First-principles data

According to DFT (r2SCAN), SiO2 (Cc) has a heat of formation of -3.01 eV/atom. Experiment gives it a formation enthalpy of -907.4 kJ/mol (298.15 K, assessed thermochemical data).

According to DFT (r2SCAN), CaAl2O4 (P21/m) has a heat of formation of -3.33 eV/atom. Experimentally, CaAl2O4 (P21/c) has a formation enthalpy of -2327 kJ/mol (298 K).

According to DFT-PBEsol, Hf4Ta5C6 (Cm) has a heat of formation of -0.80 eV/atom.

According to r²SCAN+D4, SeOClF (P21) has a heat of formation of -1.01 eV/atom.

At the r²SCAN+rVV10 level, Si3As4O12 (C2) shows a heat of formation of -2.08 eV/atom.

According to DFT (r2SCAN), PbP (Fm-3m) has a heat of formation of 0.13 eV/atom.

At the DFT (r2SCAN) level, LiAl3Si6 (Pmma) shows a heat of formation of -0.02 eV/atom.

At the r²SCAN+rVV10 level, SbAsSe2S (P21/c) shows a heat of formation of -0.21 eV/atom.

At the r²SCANh level, Ba3Ti3O6(BO3)2 (P31m) shows a heat of formation of -3.25 eV/atom.

At the DFT (r2SCAN) level, YPd3Se4 (Pm-3n) shows a heat of formation of -0.90 eV/atom.

According to DFT (r2SCAN), Cs2YBi (Cmcm) has a heat of formation of -0.44 eV/atom.

According to r²SCANh, 3R-CuAlO2 has a heat of formation of -2.33 eV/atom.

According to DFT (r2SCAN), C14 SrMg2 has a heat of formation of -0.11 eV/atom. Experimentally, SrMg2 (P63/mmc) has a formation enthalpy of -21.3 kJ/mol (MgZn2 type (C14), 298 K).

According to r²SCAN+rVV10, Tl4Zr3Se8 (R-3m) has a heat of formation of -1.09 eV/atom.

At the DFT (r2SCAN) level, SnTa2O6 (P-31m) shows a heat of formation of -2.65 eV/atom.

According to r²SCAN+rVV10, BiGaSe2 (R-3m) has a heat of formation of -0.39 eV/atom.

At the DFT (r2SCAN) level, InWO4 (Pnma) shows a heat of formation of -2.04 eV/atom.

At the hybrid DFT (HSE06) level, KNa3Ca2Si2S8 (P2) shows a heat of formation of -1.42 eV/atom.

At the r²SCAN+rVV10 level, Ca2CdSb2 (Pm) shows a heat of formation of -0.94 eV/atom.

According to DFT (r2SCAN), ScSnS3 (R-3) has a heat of formation of -1.27 eV/atom.

At the DFT (r2SCAN) level, Mg2Rh2B (Cmce) shows a heat of formation of -0.55 eV/atom.

According to r²SCAN+rVV10, NF3·3HF (R-3) has a heat of formation of -1.22 eV/atom.

At the r²SCAN+U level, MoO3 (P21) shows a heat of formation of -1.89 eV/atom. In experiments on MoO3 (Pnma), the formation enthalpy is -753.6 kJ/mol, or -1.953 eV/atom.

At the PBE0 level, SrBrF5 (P-1) shows a heat of formation of -2.23 eV/atom.

According to DFT (r2SCAN), Al2SiO5 (Imm2) has a heat of formation of -3.18 eV/atom. In the lab, Al2SiO5 (sillimanite, Pnma) shows a formation enthalpy of -3.381 eV/atom (291 K).

According to DFT (r2SCAN), Be2Si (Fm-3m) has a heat of formation of 0.25 eV/atom.

According to DFT (r2SCAN), Ba2Hf2Si3O12 (P212121) has a heat of formation of -3.40 eV/atom.

According to DFT (r2SCAN), Ba4In10Sn13 (I-43m) has a heat of formation of -0.33 eV/atom.

According to hybrid DFT (HSE06), ordered In0.2Ga0.8N (P21) has a heat of formation of -0.42 eV/atom.

According to r²SCAN+rVV10, Hg2CdZnS4 (P-42m) has a heat of formation of -0.53 eV/atom.

At the r²SCAN+rVV10 level, TlBiTe2 (R-3m) shows a heat of formation of -0.34 eV/atom.

At the SCAN level, Cr3Te5 (Pm-3m) shows a heat of formation of -0.12 eV/atom.